Computed values

formula & symmetry & case & theory & remark & result & measured \\
\hline
B2 TiZn & Pm-3m & (110) surface, 13.1 Å film & DFT (PBEsol) & - & surface energy 2.1 J/m² & - \\
demicheleite-(Cl) (BiClS) & - & - & PBE+D3(BJ) & - & lattice constant a 7.780 Å; lattice constant b 3.987 Å; lattice constant c 9.779 Å & a = 7.7, b = 4, c = 9.87 Å (diffraction, on the paper's own axes) \\
Sn & Cmce, No. 64 & point defect Pb_Sn (11-fold site), 12.5% Pb substitution & DFT (PBEsol) & - & density of states within about 0.4 eV of the Fermi level 0.572 states/eV per atom & - \\
Mg2S3Te3Zn4 & Cm, No. 8 & point defect In_Zn (next to 1 S and 3 Te), 1 out of 12 & DFT (PBEsol) & - & substitution energy 1.4 eV & - \\
BiSb3Se2S4 & Cm & - & PET-OMAD-S+D3(BJ) (machine-learned potential) & - & formation energy -0.4 eV per atom & - \\
AgI4In & P-3m1, No. 164 & - & DFT-LDA & - & density of states within about 0.4 eV of the Fermi level 0.739 states/eV per atom & - \\
MoS4Ta & P-6m2, No. 187 & point defect Cl_S (next to 3 Ta), 1 out of 16 & PBE+D3(BJ) & - & density of states within about 0.4 eV of the Fermi level 0.247 states/eV per atom & - \\
Ga8SSe3Te4 & P3m1, No. 156 & - & PBE+D3(BJ) & doubtful: the gap is so narrow that the bands may be inverted & mean electron effective mass 0.07 electron masses & - \\
Au2BrCl & I-4m2 & - & PBE+D3(BJ) & - & static dielectric constant 6 & - \\
alpha-N4Si3 & - & neutral point defect Va_N (site 2 of 4), cell size N_atoms = 28 & DFT (PBE) & - & net spin moment of the cell 1 μB; largest spin moment on one atom 0.312 μB & - \\
GePdPtSi & P21/m, No. 11 & (010) face, thickness t = 3.6 Å & DFT (PBE) & - & work function 4.8 eV & - \\
Ga2AlAs2Sb & Cm & (010) surface, 8.4 Å film & DFT (PBE) & - & mean distance to the nearest neighbour 2.509 Å; distance between the film's outermost nuclei 7.067 Å; shortest distance between two atoms 2.454 Å & - \\
Nb2PdS5Se & - & ultrathin sheet & DFT (PBEsol) & - & formation energy -0.9 eV per atom & - \\
HfSe6SnZr & P3m1, No. 156 & point defect Sb_Se (site 1 of 6), 1 out of 24 & SevenNet-l3i5+D3(BJ) (machine-learned potential) & - & substitution energy 1.1 eV & - \\
TiZrO4 & P21/c & - & DFT (PBEsol) & - & mean electron effective mass 0.93 electron masses & - \\
CdS & I-4m2, No. 119 & neutral point defect Li_i, -0.5% biaxial (001) strain, 32-atom supercell, S-rich conditions & DFT (PBE) & - & formation energy -0.5 eV & - \\
BO4Sb & I-4, No. 82 & (100) face, thickness t = 4.8 Å & r2SCAN meta-GGA & - & electron affinity 2.6 eV & - \\
Mg3CdH5F3 & Amm2 & - & GLLB-SC & - & computed band gap 5.2 eV & - \\
HfO8Ti3 & P-4m2, No. 115 & point defect Nb_Ti (site 2 of 2), 16.7% Nb substitution & DFT (PBEsol) & - & computed widest gap near the Fermi level 2.219 eV; computed gap between filled and empty levels 0.000 eV & - \\
NbTa & Cmmm, No. 65 & (100) face, thickness t = 4.9 Å & DFT (PBEsol) & - & surface energy 2.6 J/m² & - \\
CNTi3W & Imm2, No. 44 & (010) face, thickness t = 6.4 Å & DFT (PBE) & - & density of states within about 0.2 eV of the Fermi level 0.607 states/eV per atom & - \\
BiLi2NbO6 & R3, No. 146 & - & DFT (PBE) & - & bulk modulus 63 GPa & - \\
MgO4Zn3 & P-43m, No. 215 & - & DFT (PBE) & - & bulk modulus 125 GPa & - \\
S7SeSn3Ti & Cm, No. 8 & point defect In_Sn (next to 6 S), 1 out of 6 & r2SCAN meta-GGA & - & lattice constant a 12.36 Å; lattice constant b 7.462 Å; lattice constant c 7.292 Å; mean distance from the doped site to its 6 nearest neighbours 2.632 Å; change in volume per atom -0.078 % & - \\
baddeleyite-type HfO2 & - & (010) face, thickness t = 10.3 Å & DFT-LDA & - & electron affinity 2.0 eV & HfO2 (phase not stated): electron affinity = 2.5 eV \\
HfSi2Ti & Pmc21, No. 26 & (010) face, thickness t = 15.3 Å & DFT (PBEsol) & - & mean distance to the nearest neighbour 2.506 Å; distance between the film's outermost nuclei 14.37 Å; shortest distance between two atoms 2.377 Å & - \\
AsInPd5 & P4/mmm, No. 123 & neutral point defect Pd_As, cell size N_atoms = 28 & DFT (PBEsol) & - & mean outward shift of the defect site's first shell of neighbours 0.082 Å; largest shift of a host atom 0.084 Å & - \\
Al2BInSb4 & R3m, No. 160 & point defect Si_B, 1 out of 4 & DFT-LDA & - & substitution energy -1.4 eV & - \\
Br4CdHg & C2/m, No. 12 & ultrathin sheet, 2L & PBEsol+D3 & - & electron affinity 4.9 eV & - \\
Mg3CdO4 & Pm-3m & - & revTPSS & - & volume 11 Å³ per atom & - \\
GeSiTi & Fdd2, No. 43 & - & DFT (PBE) & doubtful: it includes the strain energy of another functional's geometry & formation energy -0.4 eV per atom & - \\
Al3As3GaP & R3m, No. 160 & point defect Si_Ga, 1 out of 4 & DFT (PBEsol) & doubtful: it includes the strain energy of another functional's geometry & substitution energy 1.3 eV & - \\